monoclinic Au2GeHgS3Se (Cm)
functional: r2SCAN meta-GGA
hole mass (harmonic mean over directions): 0.459 m_e

triclinic C4H5N3Se (P-1), pressurized to 1.5 GPa
functional: r2SCAN+D3(BJ)
volume: 9.9 Å³ per atom

tetragonal Cr-Rh-In compound CrRh2In (I4/mmm)
functional: HSE06 hybrid DFT
largest spin moment on one atom: 3.347 μB

tetragonal Ti-Pd compound TiPd3 (I4/mmm), in the VPd3 lattice
functional: AM05
density of states within about 0.2 eV of the Fermi level: 0.528 states/eV per atom
mean Fermi velocity: 3.544 10⁵ m/s

tetragonal Sc-Pd-Pb compound Sc2Pd2Pb (P4/mbm), (110) plane strained biaxially by -1.5%
functional: HSE06 hybrid DFT
theoretical band gap: 0.00 eV

tetragonal Mn3AuN (manganese gold nitride) (P-4m2)
functional: PBEsol+SOC
largest spin moment on one atom: 2.931 μB
largest orbital moment on one atom, in size: 0.028 μB

tetragonal Cu3NbTe4 (copper niobium telluride) (I-42m)
functional: PET-OMAD-S (machine-learned potential)
shear modulus (Hill average): 10.91 GPa
Young's modulus (Hill average): 30.91 GPa
elastic constant C11: 71.46 GPa
elastic constant C12: 56.95 GPa
elastic constant C13: 56.03 GPa
elastic constant C33: 71.85 GPa

hexagonal C2SbSnZr4 (P-6m2)
functional: PET-OMat-S (machine-learned potential)
energy of formation: -0.84 eV per atom

tetragonal YbMnSb2 (ytterbium manganese antimonide) (P4/nmm), spin spiral, turn angle 90°
functional: BLYP
remark: 4f levels left out
theoretical band gap: 0.00 eV

orthorhombic CGeLaZn2 (Cmcm), (001) plane strained biaxially by -0.8%
functional: r2SCAN meta-GGA
volume: 17.4 Å³ per atom

hexagonal MoSe4Te2W2 (P-6m2)
functional: rev-vdW-DF2
volume: 22.8 Å³ per atom

rhombohedral Cs4CdBi2Cl12 (cesium cadmium bismuth chloride) (R-3m)
functional: DFT (PBEsol)
volume: 32.0 Å³ per atom

Nb10W (C2/m)
functional: HSEsol
theoretical band gap: 0.00 eV

Ba2PdS (R-3m)
functional: r2SCAN meta-GGA
remark: doubtful
hole mass (harmonic mean over directions): 0.477 m_e

tetragonal plutonium dioxide (PuO2) (I41/amd)
functional: HSE06 hybrid DFT
net moment: 1.33 μB per atom

tetragonal Ga2OSi (I-42d)
functional: BEEF-vdW
density of states within about 0.2 eV of the Fermi level: 0.098 states/eV per atom

orthorhombic Ag2PdO2 (silver palladium oxide) (Immm)
functional: r2SCAN meta-GGA
longest distance from Ag to its first shell of neighbours: 2.279 Å

trigonal Ni-Sn-Al compound Ni7SnAl4 (P-3m1)
functional: SevenNet-l3i5 (machine-learned potential)
bulk modulus: 157 GPa

orthorhombic Hf-Nb-Ru-Co compound Hf3NbRu3Co (Amm2)
functional: MACE-MPA-0 (machine-learned potential)
lowest optical phonon at the zone centre (negative if imaginary): 73.42 cm⁻¹

hexagonal W3GaC2 (tungsten gallium carbide) (P63/mmc), pressurized to 12 GPa
functional: r2SCAN meta-GGA
change in volume: -4.053 %

YCr2AlO6 (R3)
functional: r2SCAN+rVV10
theoretical band gap: 2.35 eV

orthorhombic WAlO4 (tungsten aluminum oxide) (Immm), pressurized to 15 GPa
functional: DFT (PBEsol)
remark: doubtful: the cells may differ in a second way, such as a distortion that only some of them made, so their differences needn't come from the stated change
volume: 9.6 Å³ per atom
expt.: WAlO4 (C2/m) at ambient pressure: volume 9.78 Å³/atom (diffraction)

monoclinic CuWS4 (copper tungsten sulfide) (P2/c)
functional: DFT (PBEsol)
theoretical band gap: 0.00 eV

trigonal Pt-Fe-Ir compound Pt6FeIr (P-3m1)
functional: MACE-MPA-0 (machine-learned potential)
remark: without LO-TO splitting
top optical phonon: 187 cm⁻¹

cubic V3NiN (vanadium nickel nitride) (Pm-3m)
functional: DFT (PBEsol)
theoretical band gap: 0.00 eV

cubic Mn-Au-Sn compound MnAu2Sn (Fm-3m), under uniaxial strain of -0.75% in the [111] direction
functional: MS2
net moment: 1.07 μB per atom

SnGe3C6 (I-4m2)
functional: TPSS
volume: 11.8 Å³ per atom

In2Pt (I4/mcm)
functional: DFT (PBEsol)
volume: 20.0 Å³ per atom
expt.: In2Pt (Fm-3m): volume 21.37 Å³/atom (diffraction)

cubic TlYbF3 (thallium ytterbium fluoride) (Pm-3m)
functional: DD-PBE0
onset of strong absorption (10 per μm): 7.138 eV
reflectance at 589 nm: 5.924 %
refractive index at 589 nm: 1.643
extinction coefficient at 589 nm: 0.000
refractive index at 193 nm: 1.926
extinction coefficient at 193 nm: 0.000

monoclinic Ta2SnTe6 (tantalum tin telluride) (C2/m)
functional: rVV10
density of states within about 0.2 eV of the Fermi level: 0.485 states/eV per atom

rhombohedral barium bismuthate
functional: DFT (PBEsol)
volume: 16.4 Å³ per atom
expt.: volume 16.52 Å³/atom (diffraction)

monoclinic CoPtV2Si4 (cobalt platinum vanadium silicide) (Pm)
functional: DFT (PBEsol)
density of states within about 0.2 eV of the Fermi level: 0.496 states/eV per atom
spin polarisation near the Fermi level: 5.46 %
largest spin moment on one atom: 0.266 μB